Calculated properties

| Formula | Space group | Case | Method | Remark | Result | experiment |
|---|---|---|---|---|---|---|
| zinc-blende GaP | F-43m | - | LDA (VWN) | - | calculated band gap 1.4 eV | band gap = 2.24 eV (sphalerite, 298 K) |
| cubic Sc6In2CN | Fm-3m, #225 | - | DFT-LDA | - | density of states within about 0.4 eV of the Fermi level 0.351 states/eV per atom | - |
| lautite (CuAsS) | - | - | GGA-PBEsol | - | volume 19 Å³/atom | volume = 19.37 Å³/atom (diffraction) |
| tetragonal AgGaS2 | - | (110) face, 7.9-Å-thick slab | DFT-LDA | - | mean distance to the nearest neighbour 2.289 Å; distance between the film's outermost nuclei 6.950 Å; shortest distance between two atoms 2.182 Å | - |
| orthorhombic WFeCo2P2 | Pmn2_1, #31 | (100) face, 5.4-Å-thick slab | GGA-PBEsol | - | surface energy 2.6 J/m2 | - |
| trigonal Au2CuSn3 | P-31m, #162 | - | revPBE+D3(BJ) | - | formation energy -0.1 eV/atom | - |
| rhombohedral Ga2AlInO6 | R3, #146 | neutral Al(In), 40-atom cell, μ_i = μ_i(pure element) | WC | doubtful: it includes the strain energy of another functional's geometry | formation energy -3.6 eV | - |
| Mn2P | P-62m | (10-10) surface, 20.8 Å film | r²SCAN | - | net magnetic moment 1.8 μB/atom | - |
| rhombohedral Ta2BP | R-3m, #166 | (11-20) face, 5.0-Å-thick slab | r²SCAN | - | density of states within about 0.2 eV of the Fermi level 0.535 states/eV per atom | - |
| B2 FeRh | Pm-3m, #221 | (110) face, 12.6-Å-thick slab | GGA-PBE | doubtful: it includes the strain energy of another functional's geometry | surface energy 1.9 J/m2 | - |
| quartz (SiO2) | P3_121, #152 | (0001) face, 7.3-Å-thick slab | DFT-LDA | - | calculated band gap 3.5 eV | bulk SiO2 (hexagonal, P3121): band gap = 8.9 eV (direct) |
| Al4PAsSb2 | R3m | neutral Al vacancy (next to 1 As and 3 Sb), 32-atom cell | GGA-PBE | - | mean outward shift of the defect site's first shell of neighbours -0.284 Å; largest shift of a host atom 0.339 Å | - |
| monoclinic Ge4SSe7 | C2, #5 | neutral S(Se) (site 3 of 4), calculated in a cell of 36 atoms | r2SCAN+rVV10 | - | calculated widest gap near the Fermi level 2.099 eV; calculated gap between filled and empty levels 2.099 eV | - |
| delta-WN | P-6m2 | (11-20) surface, 10.0 Å film | PW91 | - | density of states within about 0.2 eV of the Fermi level 0.457 states/eV per atom | - |
| In3PSb2 | P3m1 | (11-20) surface, 6.7 Å film | GGA-PBEsol | - | surface energy 0.5 J/m2 | - |
| tetragonal Zr2NiPdSn2 | P-4m2, #115 | - | PET-OMat-S (machine-learned potential) | - | highest zone-centre vibration of the computed cell 218.2 cm⁻¹; energy of mixing from ZrNiSn and ZrPdSn in the F-43m structure 8.694 meV/atom | - |
| trigonal InGaAs2 | P3m1, #156 | (11-20) face, 8.4-Å-thick slab | PET-OMat-S (machine-learned potential) | - | surface energy 0.4 J/m2 | - |
| trigonal GaInAsBi | P3m1, #156 | (11-20) face, 8.7-Å-thick slab | HSE03 | - | calculated band gap 1.1 eV | - |
| monoclinic HfZr2Nb3N6 | Pm, #6 | neutral H(i), calculated in a cell of 24 atoms | GGA-PBEsol | - | density of states within about 0.4 eV of the Fermi level 0.288 states/eV per atom | - |
| w-BN | P6_3mc, #186 | (11-20) face, 6.4-Å-thick slab | HSE03 | - | calculated band gap 4.8 eV | bulk BN (hexagonal, P63/mmc): band gap = 6.4 eV (approximate) |
| C40 TaSi2 | P6422 | - | GGA-PBEsol | - | density of states within about 0.4 eV of the Fermi level 0.300 states/eV per atom | - |
| ScGa3O6 | R3 | neutral Ga vacancy (site 3 of 3), 40-atom cell, from the pure elements | GGA-PBEsol | doubtful: it includes the strain energy of another functional's geometry | formation energy 9.5 eV | - |
| orthorhombic W2GeSi3 | Amm2, #38 | - | PET-MAD-S 1.6 (machine-learned potential) | - | bulk modulus 194 GPa | - |
| monoclinic Ge2SSe | P2_1/m, #11 | nanosheet, 2 layers thick | r²SCAN | - | ionization energy 4.8 eV | Ge2SSe (alloy, Pnma): ionisation energy = 5.6 eV (XPS) |
| orthorhombic TiTaGe2 | Amm2, #38 | (010) face, 7.5-Å-thick slab | GGA-PBEsol | - | density of states within about 0.2 eV of the Fermi level 0.816 states/eV per atom | - |
| rhombohedral Ti6NbN7 | R-3m, #166 | C(N) (site 1 of 4), doped with 14.3% carbon | r²SCAN | - | density of states within about 0.4 eV of the Fermi level 0.405 states/eV per atom | - |
| monoclinic Ni2Pt2GeSi3 | Pm, #6 | - | GGA-PBE | - | mean distance from Ni to its 10 nearest neighbours 2.620 Å; mean distance from Pt to its 10 nearest neighbours 2.630 Å | - |
| monoclinic Al2PAs | Cm, #8 | (010) face, 4.0-Å-thick slab | HSE06+D4 | - | ionization energy 6.3 eV | - |
| orthorhombic TiVWMoS8 | Pmm2, #25 | - | PBE+D3(BJ) | - | mean distance from Ti to its 6 nearest neighbours 2.413 Å | - |
| monoclinic Li2BiNbO6 | C2/m, #12 | - | GGA-PBE | - | calculated band gap 1.9 eV | - |
| trigonal PtSTe | P-3m1, #164 | Cl(Te), substituted fraction x = 1/8 | PBE+D3(BJ) | doubtful: it relaxed to a cell whose proportions differ from the given one's by over 8% | substitution energy 0.1 eV | - |
| monoclinic Sn4S6TeSe | Pm, #6 | - | revPBE+D3(BJ) | doubtful: the gap is so narrow that the bands may be crossed or inverted | calculated band gap 0.1 eV | - |